Simulation summary

With PET-MAD-S 1.6 (machine-learned potential), we obtain for Hf4TiC2N3 (space group R3m) (+1.5% uniaxial strain along [0001], other dimensions held) an energy relative to the unstrained structure of 3.219 meV/atom and a tension-positive uniaxial stress of 5.931 GPa.
Calculations on LuCsSeTe (space group Pmm2) with PBE0 yield a calculated band gap of 3.00 eV.
As measured, unstrained Ga2AsP (alloy, F-43m) has a band gap of 2.0 eV (300 K). With GW (G0W0 from PBE), we obtain for CuAu-ordered Ga2AsP (space group P-4m2) (+3% biaxial strain in the (001) plane, other dimensions held) a calculated band gap of 0.71 eV.
Calculations on Li3LaBi2 (space group P-3m1) (+1% biaxial strain in the (0001) plane) with r2SCAN+D3(BJ)-ATM yield an energy relative to the unstrained structure of 1.394 meV/atom and a mean in-plane normal stress in the tension-positive convention of 0.912 GPa.
With DFT (r2SCAN), we obtain for InZr2N MAX phase an average volume per atom of 17.5 Å3/atom.
Calculations on HfGeSi2O8 (space group Cmm2) with DFT (r2SCAN) (remark: doubtful: it includes the strain energy of another functional's geometry) yield a formation energy per atom of -2.66 eV per atom.
With rev-vdW-DF2, we obtain for a two-dimensional structure of Ge4S3Se an average nearest-neighbour interatomic distance of 2.453 angstrom, a distance between the outermost atomic planes of 7.815 angstrom, a unit-cell parameter a of 3.748 angstrom, a unit-cell parameter b of 4.314 angstrom and a mean first-shell distance at the Ge site of 2.591 angstrom.
Calculations on BaFCl (space group F-43m) (at 8 GPa) with DFT-PBE yield a calculated smallest direct gap of 6.665 eV.